Computed values

## ZnBa2F6 (No. 139)
DFT (r2SCAN) results
volume: 15.1 Å³ per atom

## CsHgF (P4/nmm)
hybrid DFT (HSE06) results
volume: 37.4 Å³ per atom

## Rh3Te4 (Cmce)
r²SCAN+rVV10 results
volume: 22.1 Å³ per atom

## Sr8H8I5Br3 (No. 99)
r²SCAN+rVV10 results
volume: 24.1 Å³ per atom

## AlLiSiS4 (No. 5)
r²SCANh results
volume: 20.8 Å³ per atom

## Ca2BN5 (No. 12)
hybrid DFT (HSE06) results
volume: 15.6 Å³ per atom

## InYLi2O4 (No. 44)
DFT (r2SCAN) results
volume: 11.7 Å³ per atom

## TiS2 (titanium disulfide) (No. 166)
r²SCAN+rVV10 results
volume: 19.9 Å³ per atom
experiment: TiS2 (C2/m): volume = 39.12 Å³/atom (diffraction)